At the GGA-PBEsol level, AgYLiP₂ in Pmmm, No. 47 ([010] axis strained uniaxially by -2%) (remark: doubtful) shows a c of 5.628 angstrom, a shortest P nearest-neighbour distance of 2.239 angstrom and a maximum first-shell bond length around phosphorus of 2.239 angstrom.
At the GGA-PBE level, AlInFe₂Sc₄ in Pmmm, No. 47 shows a lattice parameter along the a axis of 3.217 angstrom, a unit-cell edge length b of 6.434 angstrom, a c of 7.002 angstrom, a crystallographic density D_x of 4.965 g/cc, an avg. NN distance r_NN of 2.787 angstrom and a shortest Fe nearest-neighbour distance of 2.696 angstrom.
According to SevenNet-l3i5 (machine-learned potential), ZnCdMn₂O₄ in P4/mmm, No. 123 (remark: not the ground state) has a C44 of 53.26 GPa, a Poisson's ratio (Voigt–Reuss–Hill average) of 0.365, an aggregate compressional wave velocity V_P of 5.863 km s⁻¹, a transverse sound velocity v_t of the polycrystalline aggregate of 2.701 km s⁻¹ and an elastic Debye temperature θ_D of 397.8 K.
At the r2SCANh level, GaInPAs in P3m1, No. 156 shows a calculated energy band gap of 0.8 eV.
According to HSE06@PBE, Ca₃PSb in Pmm2, No. 25 ((010)-plane biaxial strain: -0.75%) has a calculated smallest direct gap of 0.920 eV.
According to GGA-PBEsol, β-Si₃N₄ (starting from the P63 structure) has a ΔE relative to I-43d of -84.00 meV per atom.
At the SCAN level, Hf₂InAgO₆ in P4/mmm, No. 123 shows a cell volume per atom of 13 Å3/atom.
According to GGA-PBE, Sc₂CdO₄ in I-4, No. 82 has a cell volume per atom of 17 Å3/atom.
At the SevenNet-l3i5 (machine-learned potential) level, ZrCa₄O₆ in R-3c, No. 167 shows a C44 of 42.88 GPa, a Poisson's ratio (Voigt–Reuss–Hill average) of 0.303, an aggregate compressional wave velocity V_P of 6.093 km s⁻¹, a transverse sound velocity v_t of the polycrystalline aggregate of 3.236 km s⁻¹ and an elastic Debye temperature θ_D of 444.5 K.
According to DFT-LDA, Al₂CuNi in R3m, No. 160 (remark: doubtful: it includes the strain energy of another functional's geometry) has a ΔH_f of -0.1 eV per atom.
According to rev-vdW-DF2, Al₂SnCuS₅ in P3m1, No. 156 (8 GPa) has a calculated energy band gap of 0.0 eV.
According to MACE-MPA-0 (machine-learned potential), alpha-Sn₂P₂O₇ has a cell volume per atom of 16 Å3/atom. Measurements on Sn2P2O7 (P-1) find a volume of 15.01 Å³/atom (93 K, diffraction).